Simulation summary

crystal & space group & case & method & result & experiment \\
\hline
Ti3MnB4 & Pmmm & (112) surface & r²SCAN & workfunction 3.86 eV & - \\
MnRh4Zn3 & Pmmm & - & Meep, on r2SCAN & wire-grid PER at 365 nm 28.0 dB; transmission of the wire grid at 365 nm 67 % & - \\
LaYIn$_{6}$ & P4/mmm, tetragonal & - & phonons alone in PBEsol, at 300 K & electron mean free path at 300 K 8.7 nm & - \\
ordered Cd$_{0.25}$Zn$_{0.75}$Se & P$\bar{4}$3m, cubic & - & a thermal average over PBEsol's bands (fitted to HSE06's, with spin-orbit coupling) & m*$_{h}$,cond (HSE06 bands) 0.749 m_0 & - \\
InTaS$_{2}$ & P$\bar{6}$m2, hexagonal & - & Meep, on r2SCAN & wire-grid PER at 248 nm 46.9 dB; transmission of the wire grid at 248 nm 42 % & - \\
Bi$_{6}$IO$_{12}$ & R$\bar{3}$, rhombohedral & - & r2SCAN+rVV10 & K$_{0}$ 84 GPa & - \\
Cu$_{3}$NbO$_{4}$ & I$\bar{4}$2m, tetragonal & - & HSE06 with spin-orbit coupling & HSE06 spin splitting at the conduction band minimum 0.000 meV; HSE06 band-gap energy (SOC included) 1.35 eV; HSE06 spin-splitting energy ΔE at the VBM 17 meV; linear-in-k spin-splitting parameter of the conduction band edge from HSE06 0.00 eV Å; HSE06+SOC band gap indirectness (E$_{dir}$ − E$_{g}$) 0.06 eV; valley splitting energy at the top of the valence band with the HSE06 hybrid functional 16.6 meV & - \\
CaLaCoNbO$_{6}$ & Pc, monoclinic & - & r2SCAN+U & mean free path at which the normalized cumulative κ$_{ph}$ reaches 0.5 at 300 K in r²SCAN+U BTE calculations 35.2 nm; relative weight of four-phonon processes in the scattering of heat-conducting phonons at 300 K (r2SCAN+U Boltzmann transport) 6.1 % & - \\
TaNb4C4 & C2/m & spin-orbit: if heavy & Eliashberg theory (on r2SCAN's linear response, with PBEsol's spin-orbit correction) & isotropic Migdal–Eliashberg critical temperature 1.1 K; r2SCAN superconducting critical temperature from the anisotropic Eliashberg equations with any spin–orbit coupling (SOC) correction applied 1.3 K; EPC constant λ 0.44; Allen-Dynes logarithmic average frequency ω$_{ln}$ (r2SCAN, any SOC correction included) 30.2 meV; Sommerfeld coefficient γ (r2SCAN, SOC-corrected where applicable) 9.05 mJ/(mol K²); intrinsic London penetration depth from r²SCAN, with any correction for spin-orbit coupling 66 nm & - \\
NaAg3Ga2 & P6/mmm & - & r²SCAN & formation enthalpy -0.07 eV per atom & - \\
Cu$_{3}$VTe$_{2}$Se$_{2}$ & Cmm2, orthorhombic & - & r2SCAN+rVV10 & K$_{0}$ 40 GPa & - \\
ordered Cd$_{0.75}$Zn$_{0.25}$S & P$\bar{4}$3m, cubic & - & DD-RSH-CAM with spin-orbit coupling & theoretical DD-RSH-CAM minimum direct gap minus fundamental gap 0.00 eV & - \\
CaMoN2 & P63/mmc & - & r²SCAN & K$_{0}$ 235 GPa & - \\
Y$_{4}$BSe$_{3}$ & R$\bar{3}$m, rhombohedral & - & r²SCAN & width of the spectral range with hyperbolic behavior 0.00 eV; chroma C* 14; color coordinate L* 63; CIELAB red–green component 5; b* component in CIE L*a*b* color space 13; minimum plasma frequency over polarization directions 2.27 eV & - \\
Ca2Rh12Sb7 & P-6 & - & r²SCAN & shear modulus 37 GPa; Young's modulus 103 GPa & - \\
YInO$_{3}$ & I2$_{1}$2$_{1}$2$_{1}$, orthorhombic & - & HSE & mean atomic volume 13.9 Å^3/atom & YInO3 (P63cm): volume 13.86 Å³/atom (diffraction) \\